Calculated properties

hybrid DFT (HSE06) gives cubic Be3Ac4O9 (#199) a calculated energy band gap of 5.23 eV.
QSGW predicts that wurtzite GaSb (#186) has a calculated energy band gap of 0.98 eV. In the lab, GaSb (P63mc) shows a band gap of 0.84 eV (nanostructure, monochromated valence EELS onset).
GW (G₀W₀@r2SCAN) predicts that triclinic Rb4Nb4SbO24B7 (#1) (start: r²SCAN) has a calculated energy band gap of 5.60 eV.
hybrid DFT (HSE06) gives Sr-åkermanite (MgSr2Si2O7) a calculated energy band gap of 6.32 eV. As measured, it has an optical gap of 7.29 eV (powder, 10 K, host exciton peak in synchrotron VUV excitation spectrum).
DD-r2SCANH with spin-orbit coupling predicts that orthorhombic ScCuBaS3 (#63) has a calculated energy band gap of 1.96 eV. When it is measured, the band gap is 2.06 eV (powder, diffuse reflection spectroscopy).
GW (G₀W₀@r2SCAN) gives trigonal BaSb2O6 (#162) (start: r²SCAN) a calculated energy band gap of 5.64 eV.
DFT (r2SCAN) gives monoclinic Mn4Y3CaSrK3O16 (#6) a calculated energy band gap of 0.43 eV.
r2SCANh gives cubic ReW7CuBa23O48 (#216) a calculated energy band gap of 1.31 eV.
HSEsol gives triclinic Ga2Be6Cd27S35 (#1) a calculated energy band gap of 0.82 eV.
hybrid DFT (HSE06) predicts that hexagonal MgSr2GeTe (#194) has a calculated energy band gap of 0.82 eV.
hybrid DFT (HSE06) gives half-Heusler SnIrTa a calculated energy band gap of 1.60 eV. In experiments on it, the optical gap is 2.4 eV (diffuse reflectance).
hybrid DFT (HSE06) predicts that Ba4Ce4O11(O2) (Pm) has a calculated energy band gap of 4.00 eV.
DFT (r2SCAN) gives V2PtC (P63/mmc) a calculated energy band gap of 0.00 eV.
hybrid DFT (HSE06) predicts that monoclinic C8O15S (#4) has a calculated energy band gap of 6.33 eV.
DFT-PBEsol predicts that Ca2YNiGa3 (Imm2) has a calculated energy band gap of 0.00 eV.
hybrid DFT (HSE06) predicts that rhombohedral HfGaLaBaO6 (#146) has a calculated energy band gap of 6.18 eV.
DFT (r2SCAN) gives trigonal Pt6YLaK (#164) a calculated energy band gap of 0.00 eV.
DD-RSH-CAM with spin-orbit coupling predicts that tetragonal In4AsP3 (#121) has a calculated energy band gap of 1.15 eV.
DFT (r2SCAN) gives hexagonal Al26UB54 (#191) a calculated energy band gap of 0.00 eV.
DFT (r2SCAN) gives triclinic Al22GaGdGe6O48 (#1) a calculated energy band gap of 4.26 eV.
DFT (r2SCAN) predicts that monoclinic SnSr2O3 (#14) has a calculated energy band gap of 2.34 eV.
r2SCAN+rVV10 gives Cd30SnSe16S16 (Cm) a calculated energy band gap of 0.90 eV.
DFT (r2SCAN) predicts that CaHfO3 (R-3) has a calculated energy band gap of 5.65 eV.
hybrid DFT (HSE06) predicts that cubic TaAlBa2O6 (#225) has a calculated energy band gap of 5.18 eV.
r2SCAN+rVV10 predicts that CdSnAs2 (Pbam) has a calculated energy band gap of 0.00 eV. Experiment gives CdSnAs2 (chalcopyrite, I-42d) a band gap of 0.26 eV (298 K).
HSE06 with spin-orbit coupling gives tetragonal Ga2SbP (#122) a calculated energy band gap of 1.50 eV.
hybrid DFT (HSE06) predicts that rhombohedral GaYF6 (#148) has a calculated energy band gap of 9.23 eV.
r2SCANh gives SrS (F-43m) a calculated energy band gap of 4.02 eV. Experimentally, SrS (Fm-3m) has a band gap of 4.1 eV.
r2SCAN+rVV10 gives trigonal Cd2TeS (#156) a calculated energy band gap of 0.43 eV.
hybrid DFT (HSE06) gives orthorhombic InLaSrS4 (#62) a calculated energy band gap of 2.71 eV.
r2SCAN+rVV10 gives hexagonal Ac2BaGeSe2 (#194) a calculated energy band gap of 0.11 eV.
hybrid DFT (HSE06) predicts that orthorhombic LiSb3O8 (#71) has a calculated energy band gap of 2.36 eV.